DFT results

Crystal & Space group & Case & Functional & Mean atomic volume [Å³/atom] & observed \\
\hline
In3PAsSb & Imm2 & -0.75% biaxial strain in the (001) plane & PBEsol+D3 & 29 & - \\
orthorhombic lead titanium hafnium oxide Pb$_{2}$TiHfO$_{6}$ & Pmm2 & - & PET-OMat-S (machine-learned potential) & 14 & - \\
orthorhombic zirconium molybdenum iridium silicide ZrMoIr$_{2}$Si$_{2}$ & Pmc2$_{1}$ & at 8 GPa & DFT-PBEsol & 14 & - \\
tetragonal yttrium manganese iron oxide Y$_{2}$MnFeO$_{6}$ & P4/mmm & - & CHGNet 0.3.0 (machine-learned potential) & 12 & - \\
orthorhombic yttrium trifluoride (YF$_{3}$) & Pnma & +3% biaxial strain in the (001) plane & PET-OMAD-S (machine-learned potential) & 12 & unstrained YF3 (Pnma): volume 11.96 Å³/atom (diffraction) \\
TaZrS3Te & P3m1 & at 0.5 GPa & PBE+D3(BJ) & 22 & - \\
rhombohedral lithium tantalum vanadium oxide Li$_{2}$TaVO$_{6}$ & R3 & - & DFT-PBE & 10 & - \\
trigonal Hg$_{4}$SSe$_{2}$Te & P3m1 & - & Stillinger-Weber (force field) & 29 & - \\
cubic tricesium hexafluoroaluminate & - & - & DFT-PBE & 21 & volume 20.26 Å³/atom (diffraction) \\
tetragonal ordered Ga$_{0.5}$Al$_{0.5}$P & P$\bar{4}$m2 & -0.75% uniaxial strain along [100] & DFT-PBE & 21 & - \\
Co2AlPb2 & P-3m1 & -1% biaxial strain in the (0001) plane & DFT (LDA) & 18 & - \\
tetragonal ordered Zr$_{0.5}$Ti$_{0.5}$O$_{2}$ & I$\bar{4}$m2 & +4.5% biaxial strain in the (001) plane & PET-OMat-S (machine-learned potential) & 14 & - \\
trigonal titanium tantalum aluminum carbide TiTa$_{7}$Al$_{2}$C$_{6}$ & P3m1 & -1% biaxial strain in the (0001) plane & DFT-PBEsol & 12 & - \\
Ta3Ti2V2C7 & R-3m & - & DFT-PBEsol & 10 & - \\
trigonal NiAl$_{2}$ intermetallic & P$\bar{3}$m1 & - & DFT-PBE & 14 & - \\
monoclinic ordered Mg$_{0.5}$Zn$_{0.5}$O & C2/m & +1.5% biaxial strain in the (001) plane & PET-MAD-S 1.6 (machine-learned potential) & 10 & - \\
PbTiO3 & Amm2 & - & DFT-PBE & 13 & PbTiO3 (P4mm): volume 12.63 Å³/atom (diffraction) \\
omega-phase titanium & - & at 8 GPa & DFT-PBEsol & 16 & Ti (P63/mmc) at ambient pressure: volume 17.66 Å³/atom (diffraction) \\
monoclinic Ti$_{2}$FeS$_{2}$Se$_{2}$ & C2/m & at 10 GPa & DFT-PBE & 15 & - \\
monoclinic lead mercury zinc selenide Pb$_{6}$HgZnSe$_{8}$ & P2/m & - & SevenNet-l3i5 (machine-learned potential) & 30 & - \\
tetragonal strontium tin bromide SrSnBr$_{4}$ & P4/nmm & at 1 GPa & optB88-vdW & 29 & - \\
rhombohedral NbTaCN & R3m & -1.5% biaxial strain in the (11-20) plane & PET-OMat-S (machine-learned potential) & 11 & - \\
Ba3ZrTi2O9 & P4/mmm & - & PET-MAD-S 1.6 (machine-learned potential) & 13 & - \\
HfSi5C6 & Pm & - & MACE-MPA-0 (machine-learned potential) & 11 & - \\